First-principles data

Experimentally, Rb2NaYF6 (Fm-3m) has a = 8.895 Å (diffraction). With PBE, we obtain for elpasolite Rb2NaYF6 [Fm-3m] a ρ of 3.621 g/cm3, a mean NN distance of 2.392 angstrom, an a-axis length of 8.995 angstrom and a mean Rb-site bond distance (CN = 12) of 3.181 angstrom.
With PBEsol, we obtain for Li2PbGeSe4 [I-4] a reciprocal of the direction-averaged inverse hole effective mass of 0.783 m0.
Experiment gives AlN (P63mc) a band gap of 6.02 eV. With LDA, we obtain for aluminum nitride (AlN) a calculated E_g^dir of 4.002 eV.
Calculations on copper peroxide (CuO2) [Fd-3m] (+2% biaxial strain in the (001) plane, other dimensions held) with PBEsol yield a total magnetic moment per atom of 0.0 μ_B/atom.
With r²SCAN+rVV10, we obtain for TaCuRhCo [Pmmm] (at 7.5 GPa) an average volume per atom of 13 Å³/atom.
With PET-OMat-S (machine-learned potential), we obtain for Li4Sr [P6_3/mmc] (-1.2% uniaxial strain along [0001]) an energy relative to the unstrained structure of 0.224 meV per atom and a longitudinal stress in uniaxial tension (+) or compression (−) of -0.215 GPa.
With SevenNet-0 (machine-learned potential), we obtain for Bi4AsO4Br [C2/m] (-2% uniaxial strain along [100]) an energy relative to the unstrained structure of 1.577 meV per atom and a longitudinal stress in uniaxial tension (+) or compression (−) of -1.242 GPa.
Calculations on W2STe3 [P3m1] with PBE (remark: doubtful: it includes the strain energy of another functional's geometry) yield a formation energy per atom of -0.2 eV per atom.
Calculations on HgCdSTe [P3m1] (-0.75% uniaxial strain along [11-20]) with PBEsol yield an a-axis length of 4.369 angstrom, a cell parameter along the c axis of 7.184 angstrom, a ρ of 6.648 g/cm3, a mean NN distance of 2.612 angstrom, a shortest center-to-vertex distance in the S coordination polyhedron of 2.542 angstrom and a maximum first-shell bond length around sulfur of 2.606 angstrom.
Calculations on a two-dimensional crystal of V2Te3S with rSCAN yield a total magnetic moment per atom of 0.3 μ_B/atom.
With PBE+D3, we obtain for Ga4SbAs2P [P-42m] an average volume per atom of 24 Å³/atom.
With PBEsol, we obtain for Ba2TiNbS6 [P-3m1] (-1.6% uniaxial strain along [1-100]) an a-axis length of 6.669 angstrom, a cell parameter along the c axis of 5.693 angstrom, a ρ of 4.552 g/cm3, a mean NN distance of 2.610 angstrom, a shortest center-to-vertex distance in the Ba coordination polyhedron of 3.330 angstrom and a maximum first-shell bond length around barium of 3.432 angstrom.
In experiments on unstrained NaTaO3 (orthorhombic perovskite, Pnma), the band gap is 4.0 eV. With HSE06@PBE, we obtain for orthorhombic sodium tantalate [Pnma] (+2% uniaxial strain along [001]) a calculated E_g^dir of 4.306 eV.
When BAs (F-43m) is measured, the bulk modulus is 148 GPa (zinc blende). With LDA, we obtain for cubic boron arsenide [F-43m] a K_0 of 147 GPa.
Calculations on Cu6AlGe [Pmm2] (-2% biaxial strain in the (100) plane) with SevenNet-l3i5 (machine-learned potential) yield an average volume per atom of 12 Å³/atom.
With PBE, we obtain for delafossite copper tantalum nitride [R-3m] (-3% uniaxial strain along [1-100]) (remark: doubtful) a CBM effective mass of 0.36 m0.
Calculations on TiW2NbO8 [Pmmm] (+1% uniaxial strain along [010]) with r2SCAN yield an a-axis length of 2.813 angstrom, a unit-cell edge length b of 6.925 angstrom, a cell parameter along the c axis of 6.925 angstrom, a ρ of 7.834 g/cm3, a mean NN distance of 1.989 angstrom and a shortest center-to-vertex distance in the W coordination polyhedron of 1.967 angstrom.
Calculations on NbSi4CGe4 [R3m] with MACE-MPA-0 (machine-learned potential) (remark: without LO-TO splitting) yield a maximum zone-center phonon frequency (no LO-TO splitting) of 529 1/cm.
With revPBE, we obtain for Mg2AuAg [Fm-3m] an average volume per atom of 19 Å³/atom.
With HSE06, we obtain for Hf2ZrTiO8 [P2] (+1.6% uniaxial strain along [001]) a calculated energy band gap of 4.5 eV.
Calculations on FeNiO2 [Fd-3m] with PBEsol (remark: not the ground state; doubtful: it includes the strain energy of another functional's geometry) yield a formation energy per atom of -0.6 eV per atom.
Calculations on LiAgP2S6 [C2] (-1% biaxial strain in the (010) plane) with PBEsol yield a calculated energy band gap of 1.2 eV.
With optB88-vdW, we obtain for Rb2KAsF6 [Fm-3m] (on the lattice of Rb2KInF6) a reciprocal of the direction-averaged inverse hole effective mass of 2.098 m0.
With HSE06@PBE, we obtain for a two-dimensional crystal of Pb2SSe (+2% uniaxial strain in its plane, at right angles to a shortest lattice vector) a calculated energy band gap of 1.8 eV.